DFT results

At the PBE+D3 level, In3Ga5TeSe7 (space group Cm) (+1.6% biaxial strain in the (100) plane) (remark: doubtful: the gap is so narrow that the bands may be crossed or inverted) shows a calculated direct gap E_g,dir of 0.144 eV.
At the HSEsol level, a sheet of HfSnSe4 (+1% biaxial strain in its plane) shows a work function of 6.36 eV.
According to PBEsol, InAs (space group P63/mmc) has a lowest q = 0 optical phonon frequency ν_opt (minus sign if imaginary) of 75.06 cm^-1.
At the PBE+D3(BJ) level, Al2O3 (space group R-3) (-1% uniaxial strain along [0001]) (remark: without LO-TO splitting) shows an ω_max(Γ) of 736 cm^-1. Experimentally, unstrained Al2O3 (corundum, R-3c) has a highest zone-centre phonon of 751 cm⁻¹ (ceramic, Raman backscattering).
At the LDA level, a two-dimensional crystal of InNbS3 (-0.75% biaxial strain in its plane) shows a nearest-neighbor distance averaged over all atoms of 2.380 Å, a geometric thickness (center to center of the outermost atoms) of 6.278 Å, a shortest In–neighbor distance in the first coordination shell of 2.480 Å and a longest In bond length in the first coordination shell of 2.724 Å.
At the PBE+U level, Ca2InCrO5 (space group Ima2) shows a volume of 14.4 Å^3/atom.
According to PBEsol, Ba2TiVS6 (space group P-3m1) has a heat of formation of -1.60 eV per atom.
According to LDA, InAlO3 (space group P63/mmc) (at 3 GPa) has a volume of 10.5 Å^3/atom.
At the PBE level, Co3Pt3Fe2 (space group R3m) shows a ρ_calc of 13.61 g/cm³, a nearest-neighbor distance averaged over all atoms of 2.559 Å, an a-axis lattice constant of 2.700 Å, a cell parameter along the c axis of 50.67 Å and a mean distance between the iron site and the 12 closest atoms of 2.619 Å.
According to LDA+SOC, YI (space group P-3m1) has a calculated energy band gap of 0.00 eV.
According to SevenNet-l3i5 (machine-learned potential), AlIn3O6 (space group R3) (-0.8% biaxial strain in the (11-20) plane) has a volume of 11.8 Å^3/atom.
At the MACE-MPA-0 (machine-learned potential) level, Ge9Si5 (space group R3m) (+0.8% biaxial strain in the (0001) plane) shows a volume of 22.5 Å^3/atom.
According to PBE+D3, ZnTe (space group P63mc) (remark: without LO-TO splitting) has an ω_max(Γ) of 210 cm^-1. In the lab, ZnTe (zinc blende, F-43m) shows a highest zone-centre phonon of 177 cm⁻¹ (single crystal, 300 K, off-resonance Raman).
At the r²SCAN+rVV10 level, ZrTiCo2P2 (space group P-4m2) shows a calculated energy band gap of 1.28 eV.
According to MACE-MPA-0 (machine-learned potential), AuCr2GaO4 (space group C2/m) (remark: not the ground state) has a Voigt–Reuss–Hill shear modulus of 40.05 GPa and a Young's modulus E in the Hill approximation of 106.6 GPa.
At the PBE+D3(BJ) level, Al4TeSe2S (space group P3m1) (-1.6% uniaxial strain along [1-100]) shows a calculated energy band gap of 0.28 eV.
At the rev-vdW-DF2 level, Ge2ScGaTe5 (space group P3m1) shows a ρ_calc of 5.948 g/cm³, a nearest-neighbor distance averaged over all atoms of 2.849 Å, an a-axis lattice constant of 4.120 Å, a cell parameter along the c axis of 17.05 Å and a mean distance between the scandium site and the 6 closest atoms of 2.924 Å.
According to r²SCAN+D3(BJ), InGa2Al3As6 (space group P31m) has a heat of formation of -0.50 eV per atom.
According to PBE+U, Rb2Ni3PbF12 (space group R-3m) has a heat of formation of -2.49 eV per atom.
According to LDA, CdSiSbCl (space group P3m1) has a volume of 26.8 Å^3/atom.
At the PET-OMAD-S+D3(BJ) (machine-learned potential) level, 3R-WS2 (+3.6% shear strain between [1-100] and [0001]) shows an E_strain of 2.260 meV atom⁻¹ and a tangential stress of 1.303 GPa.
According to GLLB-SC, a two-dimensional crystal of Ga4Se3S has an electron effective mass of 0.25 m_e.
At the RPBE level, ZrNb2V3N6 (space group P3m1) (-1% uniaxial strain along [0001]) shows a calculated energy band gap of 0.00 eV.
At the LDA level, HfNb2TiSi4 (space group R3m) shows a DOS within ~0.2 eV of E_F of 0.643 states/eV per atom.
According to r2SCAN, GeSi3 (space group C2/m) has a shortest Ge–neighbor distance in the first coordination shell of 2.386 Å and a longest Ge bond length in the first coordination shell of 2.440 Å.
According to vdW-DF-cx, LaAlGe (space group I41md) has a volume of 23.2 Å^3/atom. As measured, LaAlGe (I41md) has a volume of 23.23 Å³/atom (diffraction).
According to LDA, BiSb3Te6 (space group R3m) (+1% biaxial strain in the (0001) plane) has an E_strain of 1.395 meV atom⁻¹ and a mean in-plane normal stress in the tension-positive convention of 0.693 GPa.
At the SevenNet-l3i5 (machine-learned potential) level, tetragonal SrZrO3 (space group I4/mcm) shows a total-energy difference E − E_Pm-3m of -41.95 meV atom⁻¹.
At the LDA+U level, Ni2AlO4 (space group Fd-3m) shows a DOS within ~0.4 eV of E_F of 0.329 states/eV per atom, a spin polarization ratio near the Fermi energy of 99.96 % and a highest spin magnetic moment among all atomic sites of 1.571 Bohr magnetons.
At the PBE level, BaCd2PAs (space group P4mm) shows a heat of formation of -0.52 eV per atom.
At the rigid-ion Morse (force field) level, BaSr2Ge3O9 (space group P4/mmm) (+1.5% biaxial strain in the (110) plane) shows an E_strain of 6.467 meV atom⁻¹ and a mean in-plane normal stress in the tension-positive convention of 5.883 GPa.
According to HSE06@PBE, KZn2BO3Cl2 (space group R32) (+0.8% biaxial strain in the (0001) plane) has a calculated direct gap E_g,dir of 6.072 eV.